* SnTaNbO6 [Cc]: r2SCAN calculated band gap 2.06 eV
* TiNb2O6 [P321]: HSE06 calculated band gap 0.13 eV
* LiNiSnO4 [Imma]: r2SCANh calculated band gap 1.50 eV
* Rb2InGe4As7 [Cm]: G0W0 with spin-orbit coupling calculated band gap 1.10 eV
* lanthanum monosilicate [P21/c]: HSE06 calculated band gap 6.28 eV; vs observed: optical gap = 4.94 eV (undoped, indirect-allowed Tauc plot, diffuse reflectance)
* Bi7ScTi16O44 [P1]: r2SCANh calculated band gap 3.47 eV
* ordered CdSe0.5S0.5 [P3m1]: HSE06+D3 calculated band gap 1.78 eV
* AgCuIn2Te4 [I-42m]: HSE06 calculated band gap 0.72 eV
* Sr3(BO3)P [P63/mmc]: HSE06 calculated band gap 2.92 eV
* KAg2NbSe4 [Ama2]: HSE06 calculated band gap 2.14 eV
* karrooite (magnesium dititanate): HSE06 calculated band gap 4.54 eV; vs observed: band gap = 3.6 eV (298 K)
* CaSnO3 [Pnma]: G0W0 with spin-orbit coupling calculated band gap 4.78 eV; vs observed: band gap = 4.4 eV (orthorhombic perovskite)
* SrLaIn [P63/mmc]: r2SCAN calculated band gap 0.00 eV
* HgNO3 [P21]: HSE06 calculated band gap 4.30 eV
* AlSbO3 [R3m]: LDA calculated band gap 2.92 eV
* Hf3SnO8 [P1]: DD-r2SCANH with spin-orbit coupling calculated band gap 6.28 eV
* RbHf2(AsO4)3 [R-3c]: evGW0 calculated band gap 7.85 eV
* Ru2IrB2 [P4/mbm]: r2SCAN calculated band gap 0.00 eV
* CaZn2N2 [P-3m1]: HSE06 calculated band gap 1.87 eV; vs observed: band gap = 1.8 eV (trigonal P-3m1, powder, 300 K, diffuse reflectance)
* SrCa2CdO4 [Cmmm]: HSE06 calculated band gap 4.10 eV
* TiV2O7 [Pa-3]: r2SCAN calculated band gap 2.40 eV
* Bi4SiTe7 [P-3m1]: HSE06 with spin-orbit coupling calculated band gap 0.00 eV
* Hf2CuN [Cmcm]: PBEsol calculated band gap 0.00 eV
* beta-silver vanadium trioxide [Cm]: HSE06 calculated band gap 2.84 eV